Simulation summary

Within DFT (r2SCAN), TaFeB₂ [Pnma, #62] is found to have an enthalpy of formation of -0.49 eV per atom.

Within DFT (r2SCAN), SrAgAs [I4₁md, #109] is found to have an enthalpy of formation of -0.86 eV per atom.

Within DFT (r2SCAN), MnFe₂ [Cmcm, #63] is found to have an enthalpy of formation of 0.56 eV per atom.

Within DFT (LDA), In₃As₂Sb [Immm, #71] is found to have an enthalpy of formation of -0.04 eV per atom.

KCs₃I₄ [Cmmm, #65] was studied in DFT-PBEsol, where its enthalpy of formation equals -1.67 eV per atom.

Within rev-vdW-DF2, Mo₂GeSe₆ [C2/m, #12] is found to have an enthalpy of formation of -0.44 eV per atom.

Within r²SCAN+D3(BJ)-ATM, Y₃TiO₆ [R3, #146] is found to have an enthalpy of formation of -3.65 eV per atom.

CoMn₃ [P4/nmm, #129] was studied in SevenNet-0 (machine-learned potential), where its enthalpy of formation equals -0.04 eV per atom.

SrCoZnGa₂ [P4/mmm, #123] was studied in MACE-MPA-0 (machine-learned potential), where its enthalpy of formation equals -0.33 eV per atom.

In₃Al₄AsSb₆ [R3m, #160] was studied in PET-OMAD-S (machine-learned potential), where its enthalpy of formation equals -0.10 eV per atom.

Cu3Li [Pm-3m] was studied in DFT (LDA), where its enthalpy of formation equals -0.01 eV per atom.

KBaHgBi [F-43m, #216] was studied in PET-MAD-S 1.6 (machine-learned potential), where its enthalpy of formation equals -0.76 eV per atom.

Ba3SrMn2O6 [C2] was studied in DFT (LDA) (remark: doubtful: it includes the strain energy of another functional's geometry), where its enthalpy of formation equals -2.65 eV per atom.

Fe6CN2 [P-31m] was studied in SevenNet-0 (machine-learned potential), where its enthalpy of formation equals -0.13 eV per atom.

Within DFT (r2SCAN), K₂NiCoH₆ [P-3m1, #164] is found to have an enthalpy of formation of -0.23 eV per atom.

Zn8SSe2Te5 [Pmm2] was studied in hybrid DFT (HSE06), where its enthalpy of formation equals -0.69 eV per atom.

Within DFT (r2SCAN), GaAlAsSb [P3m1, #156] is found to have an enthalpy of formation of -0.31 eV per atom.

K₂TeAt₆ [I4/m, #87] was studied in hybrid DFT (HSE06), where its enthalpy of formation equals -1.05 eV per atom.

Within PBEsol+D3(BJ), CaSbS₃ [R-3, #148] (remark: doubtful: it includes the strain energy of another functional's geometry) is found to have an enthalpy of formation of -0.91 eV per atom.

Within SevenNet-l3i5 (machine-learned potential), PAuF₆ [Fm-3m, #225] is found to have an enthalpy of formation of -2.01 eV per atom.

U₂Ru₂Ga [P4/mbm, #127] was studied in DFT (LDA), where its enthalpy of formation equals -0.17 eV per atom.

SrZrNi₂Sb₂ [R3m, #160] was studied in DFT (r2SCAN), where its enthalpy of formation equals -0.77 eV per atom.

Mg₃CdSn₂Se₆ [P4mm, #99] was studied in r²SCAN+rVV10, where its enthalpy of formation equals -0.64 eV per atom.

CoSnTe [P2₁/c, #14] was studied in SevenNet-l3i5 (machine-learned potential), where its enthalpy of formation equals -0.22 eV per atom.

Within DFT-PBEsol, Rh₂HgGa [P4₂/mmc, #131] is found to have an enthalpy of formation of -0.28 eV per atom.

AgRhSi₂ [P2₁/m, #11] was studied in vdW-DF-cx (remark: doubtful: it includes the strain energy of another functional's geometry), where its enthalpy of formation equals -0.23 eV per atom.

L12 Cu₃Au [Pm-3m, #221] was studied in hybrid DFT (HSE06), where its enthalpy of formation equals -0.07 eV per atom. In experiments on Cu3Au (Pm-3m), the formation enthalpy is -29 kJ/mol, or -0.074 eV/atom (320 K).

SrCd₂Cl₆ [C2/m, #12] was studied in hybrid DFT (HSE06), where its enthalpy of formation equals -1.65 eV per atom.

In2Te3 [I41md] was studied in DFT-PBEsol, where its enthalpy of formation equals -0.23 eV per atom. Measurements on In2Te3 (cubic, F-43m) find a formation enthalpy of -191 kJ/mol.

Within DFT (LDA), Au₃Cd₂AsO₆ [C2/m, #12] (remark: doubtful: it includes the strain energy of another functional's geometry) is found to have an enthalpy of formation of -0.95 eV per atom.

Within SevenNet-l3i5 (machine-learned potential), Co₂Pd₂Ni₃ [R3m, #160] is found to have an enthalpy of formation of 0.10 eV per atom.

Within r²SCAN+rVV10, Ru₂Mo₂Si₃Ge [P4mm, #99] is found to have an enthalpy of formation of -0.27 eV per atom.